DFT results

hybrid DFT (HSE06) run on A15 triniobium aluminide (Pm-3n, no. 223), pressurized to 4.5 GPa finished: calculated band gap = 0.00 eV [experimental value: Nb3Al (Pm-3n) at ambient pressure: band gap = 0 eV (a metal, no gap)]
HSE03 run on MnFe3Co2Pd4 (Pmm2) finished: calculated band gap = 0.00 eV
hybrid DFT (HSE06) run on CrPt12Zn3 (P4/mmm, no. 123), -1.5% (001) biaxial strain finished: calculated band gap = 0.00 eV
DFT (PBEsol) run on Ag3Cu4Hf4Pd (Pmm2, no. 25) finished: calculated band gap = 0.00 eV
hybrid DFT (HSE06) run on Hg3MgSe3Te (Cm, no. 8) finished: calculated band gap = 0.41 eV
hybrid DFT (HSE06) run on CaCr2O8Sr (I-4m2, no. 119) finished: calculated band gap = 3.93 eV
hybrid DFT (HSE06) run on F11O5Sb7 (C2, no. 5) finished: calculated band gap = 4.76 eV
hybrid DFT (HSE06) run on Ga6InP7 (I-4m2, no. 119), +1% (110) biaxial strain finished: calculated band gap = 2.13 eV